DFT results

ZnCd2Sb2P4 (P-42m); DFT-PBE; volume: 26.0 A^3/atom
Ga2AsN (P-4m2); DFT-PBEsol; volume: 16.4 A^3/atom
Rb2Au2I5Cl (Cm); PET-OMat-S+D3(BJ) (machine-learned potential); volume: 37.8 A^3/atom
In4TeSeS2 (Cm); SevenNet-l3i5+D3(BJ) (machine-learned potential); volume: 29.8 A^3/atom
Co2Ni3 (Immm); MEAM (force field); volume: 11.0 A^3/atom
Ge3C (R3m); DFT-PBE; volume: 17.8 A^3/atom
CuAgI2 (P-4m2); DFT-PBE; volume: 32.3 A^3/atom
GaAlN2 (P3m1); PET-OMAD-S (machine-learned potential); volume: 10.9 A^3/atom
Sc2InN3 (P-3m1); SevenNet-0 (machine-learned potential); volume: 11.9 A^3/atom
AlAs; DFT-PBEsol (remark: doubtful); volume: 22.9 A^3/atom [experiment: volume 22.67 Å³/atom (diffraction)]
HfGeTe4 (Cmc2_1); DFT-PBEsol; volume: 28.3 A^3/atom [experiment: volume 29.03 Å³/atom (290 K, diffraction)]
CsRbCd2F6 (Fm-3m); revPBE+D3; volume: 19.1 A^3/atom
wurtzite SnC (P63mc); PET-OMAD-S (machine-learned potential); volume: 15.9 A^3/atom
ilmenite-type LiNbO3 (R-3); DFT-PBEsol; volume: 11.0 A^3/atom [experiment: volume 11.26 Å³/atom (diffraction)]
ScGeBiTe4 (R3m); r2SCAN+rVV10; volume: 30.7 A^3/atom
InSe (P-1); r2SCAN+D4; volume: 27.2 A^3/atom